crystal; symmetry; functional; cell volume per atom [Å3/atom]; experiment
Pb₄CdTe₂S₃; Immm, #71; r²SCAN; 28.9; -
ZrV6MnFe; Cm; GGA-PBEsol; 13.1; -
Sr4SSe3; Cmmm; r²SCAN; 30.1; -
WMoGeSi₃; Cmcm, #63; r²SCAN; 13.8; -
Cu4AuSn; C2; r²SCAN; 14.2; -
BaMgAgGa; R3m, #160; PET-OMat-S (machine-learned potential); 28.9; -
BaTa₂Se₅S; Cm, #8; GGA-PBEsol; 29.0; -
HfZr₂TiTe₈; P2/m, #10; rVV10; 30.5; -
Ca3Ir4Sn4; I-43m; SevenNet-l3i5 (machine-learned potential); 24.0; -
NaZn₂AlSeS₃; Cm, #8; optB88-vdW; 22.3; -
PbSnS₂; P4/mmm, #123; r²SCAN; 25.7; -
B₅P₂AsBiSb; P1, #1; PET-MAD-S 1.6 (machine-learned potential); 14.7; -
Y₂HfZrZn₁₂; P6̄m2, #187; r2SCAN-L; 17.0; -
BeP₂; P4₁2₁2, #92; HSE; 16.3; -
MgCu2SiSe4; I-42m; PET-OMat-S (machine-learned potential); 22.5; MgCu2SiSe4 (Pmn21): volume 21.98 Å³/atom (293 K, diffraction)
La₃Pd₂Ge₂; Immm, #71; GGA-PBEsol; 24.4; -
Hg2ZnTe3; I-4m2; r2SCAN+D3(BJ); 32.4; -
RbNbCl₆; R3̄, #148; GGA-PBEsol; 27.0; -
Cs₃RbOBr₂; Immm, #71; r²SCAN; 41.4; -
MgPt3; Pm-3m; EAM (force field); 15.6; MgPt3 (P4/mmm): volume 14.00 Å³/atom (diffraction)
GeSe₂; Fdd2, #43; PET-OMat-S+D3(BJ) (machine-learned potential); 29.0; -
Pt3SeTe5; P31m; PET-OMAD-S (machine-learned potential); 23.8; -
Pd3AgTe; P21/m; r²SCAN; 17.2; -
Ag₃AsO₄; R3c, #161; MACE-MPA-0 (machine-learned potential); 15.5; Ag3AsO4 (P-43n): volume 14.31 Å³/atom (diffraction)